First-principles data

HSE06 predicts that FeRu<sub>4</sub>CoAl<sub>6</sub> (Amm2) (remark: not the ground state) has a magnetic moment of 0.31 μB per atom.
MACE-MPA-0 (machine-learned potential) predicts that YSc<sub>4</sub>GaN<sub>6</sub> (P3m1) has a bulk modulus of 183 GPa.
Experiment gives unstrained Li2CN2 (I4/mmm) a volume of 11.78 Å³/atom (diffraction). optB88-vdW predicts that Li2CN2 (I4/mmm) (+1% biaxial strain in the (001) plane) has a volume of 12.0 Å³ per atom.
In the lab, Ba2IrO4 (I4/mmm) shows a band gap of 0.11 eV (film, 295 K, optical absorption edge). rSCAN gives Ba2IrO4 (I4/mmm) (-1% biaxial strain in the (001) plane) a theoretical band gap of 0.00 eV.